{"compound": "L10 MnRh", "method": "r2SCAN+SOC", "density of states within about 0.2 eV of the Fermi energy [states/eV per atom]": 0.860, "maximum spin magnetic moment on a single atom [μB]": 3.732, "largest magnitude of the atomic orbital moment μ_L [μB]": 0.015, "measured": "ordered moment 2.3 μB (tetragonal CuAu (L1_0) type, for Mn, 77 K, neutron diffraction)"}
{"compound": "Rb₃AuCl₂", "space_group": "#139", "method": "MS1", "average electron effective mass [m_0]": 0.52}
{"compound": "Mg₂Cd₄TeSSe₄", "space_group": "#12", "system": "-0.75% biaxial strain in the (001) plane", "method": "DFT (PBEsol)", "cell volume per atom [A^3/atom]": 22}
{"compound": "Ni₇Ag", "space_group": "#225", "method": "rev-vdW-DF2", "cell volume per atom [A^3/atom]": 11}
{"compound": "ordered In₀.₆Al₀.₄N", "space_group": "#119", "method": "DFT (PBEsol)", "remark": "without LO-TO splitting", "highest Γ-point phonon frequency [cm-1]": 684}
{"compound": "K2ScInO4", "space_group": "P2/m", "method": "MACE-MPA-0+D3(BJ) (machine-learned potential)", "remark": "without LO-TO splitting", "highest Γ-point phonon frequency [cm-1]": 500}
{"compound": "MnNi₂Zn₄", "space_group": "#166", "method": "DFT (PBEsol)", "K_0 [GPa]": 106}
{"compound": "Hf₂MnN", "space_group": "#63", "method": "HSE06 hybrid DFT", "net magnetic moment μ [μB/atom]": 1.0}
{"compound": "Li₃Y₆Al₂In", "space_group": "#71", "method": "rev-vdW-DF2", "theoretical band gap [eV]": 0.0}
{"compound": "Ca3VO4", "space_group": "Cmmm", "method": "DFT (PBEsol)", "remark": "not the ground state", "K_0 [GPa]": 129}
{"compound": "NbCr₂C₂N", "space_group": "#38", "system": "on the lattice of NbW2C2N", "method": "HSE06 hybrid DFT", "lowest Γ-point phonon frequency excluding acoustic modes (imaginary reported as negative) [cm-1]": 134.4}
{"compound": "TaNbCN", "space_group": "#31", "method": "mBEEF", "remark": "doubtful: it includes the strain energy of another functional's geometry", "E_form [eV/atom]": -0.8}
{"compound": "Ti2Rh", "space_group": "I4/mmm", "method": "DFT (PBEsol)", "remark": "doubtful: the average over energy may be far from the value at the Fermi level itself, and can even change the other way", "density of states within about 0.2 eV of the Fermi energy [states/eV per atom]": 0.480}
{"compound": "R-Nb2O5", "space_group": "C2/m", "system": "+1.8% shear strain between [010] and [001]", "method": "DFT-LDA", "theoretical band gap [eV]": 2.2, "measured": "unstrained Nb2O5 (amorphous): band gap 3.4 eV"}
{"compound": "LaGa₂Cu₃O₆", "space_group": "#12", "method": "vdW-DF-cx", "hole eff. mass (directional harmonic avg.) [m_0]": 2.388}
{"compound": "ZrPdNiSn", "space_group": "#216", "method": "r2SCAN+rVV10", "E_form [eV/atom]": -0.6}
{"compound": "Si2SeS3", "space_group": "P-3m1", "method": "r2SCAN+D4", "average electron effective mass [m_0]": 0.39}
{"compound": "LaYBi₂", "space_group": "#166", "method": "r2SCAN meta-GGA", "lattice constant a [Å]": 4.596, "lattice constant c [Å]": 22.44, "volumetric mass density [g/cc]": 7.834, "mean nearest-neighbor separation [Å]": 3.220, "shortest center-to-vertex distance in the La coordination polyhedron [Å]": 3.302, "longest La–X distance (X = first-shell neighbor) [Å]": 3.302}
{"compound": "CaHgI₂", "space_group": "#166", "method": "rev-vdW-DF2", "remark": "without LO-TO splitting", "highest Γ-point phonon frequency [cm-1]": 219}
{"compound": "Mg₃Cd₄S₅Se₂", "space_group": "#160", "method": "r2SCAN meta-GGA", "volumetric mass density [g/cc]": 3.953, "mean nearest-neighbor separation [Å]": 2.512, "lattice constant a [Å]": 4.154, "lattice constant c [Å]": 70.89, "mean distance d_avg of the 4 nearest atoms from the Cd site [Å]": 2.553}
{"compound": "ordered Ba₀.₅Sr₀.₅AgTeF", "space_group": "#99", "method": "DFT (PBEsol)", "lowest Γ-point phonon frequency excluding acoustic modes (imaginary reported as negative) [cm-1]": 44.81, "average ε_∞": 6.598, "long-wavelength index of refraction (isotropic average)": 2.569}
{"compound": "TiGeO₄", "space_group": "#119", "system": "-2% biaxial strain in the (001) plane", "method": "HSE06 hybrid DFT", "lattice constant a [Å]": 3.618, "lattice constant c [Å]": 9.849, "volumetric mass density [g/cc]": 4.752, "mean nearest-neighbor separation [Å]": 1.876, "shortest center-to-vertex distance in the Ge coordination polyhedron [Å]": 1.861, "longest Ge–X distance (X = first-shell neighbor) [Å]": 1.910}
{"compound": "Sc₄NbTe₄", "space_group": "#12", "method": "PET-MAD-S 1.6 (machine-learned potential)", "remark": "without LO-TO splitting", "highest Γ-point phonon frequency [cm-1]": 241}
{"compound": "Ba₂MnZn₂As₂O₂", "space_group": "#139", "method": "HSE06 hybrid DFT", "cell volume per atom [A^3/atom]": 20}
{"compound": "Sn3Ge2C", "space_group": "I-4m2", "method": "WC", "density of states within about 0.2 eV of the Fermi energy [states/eV per atom]": 0.160}
{"compound": "ordered CuGa₀.₅Al₀.₅OSe", "space_group": "#5", "method": "r2SCAN meta-GGA", "theoretical band gap [eV]": 0.0}
{"compound": "ZrTiSnS₆", "space_group": "#156", "system": "+2% uniaxial strain along [11-20]", "method": "r2SCAN+D3(BJ)", "average strain perpendicular to the loading direction [%]": -0.399}
{"compound": "Al₄N₃P", "space_group": "#8", "system": "+1.5% shear strain between [010] and [100]", "method": "r2SCAN meta-GGA", "theoretical min. direct gap [eV]": 0.869}
{"compound": "BC8 silicon", "method": "MACE-MPA-0 (machine-learned potential)", "cell volume per atom [A^3/atom]": 18, "measured": "volume 18.26 Å³/atom (diffraction)"}
{"compound": "Mg₂GeSe₄", "space_group": "#121", "method": "HSE06 hybrid DFT", "K_0 [GPa]": 30}
{"compound": "3C-SiC", "space_group": "F-43m", "system": "+0.5% biaxial strain in the (111) plane", "method": "CAM-B3LYP", "remark": "without LO-TO splitting", "highest Γ-point phonon frequency [cm-1]": 816, "measured": "unstrained SiC (3C (zinc blende), F-43m): highest zone-centre phonon 797.5 cm⁻¹ (292 K, FTIR reflectance)"}
{"compound": "Mg₃BN₃ (magnesium boron nitride)", "space_group": "#123", "system": "+3% biaxial strain in the (001) plane, other dimensions held", "method": "r2SCAN meta-GGA", "lowest Γ-point phonon frequency excluding acoustic modes (imaginary reported as negative) [cm-1]": 154.2}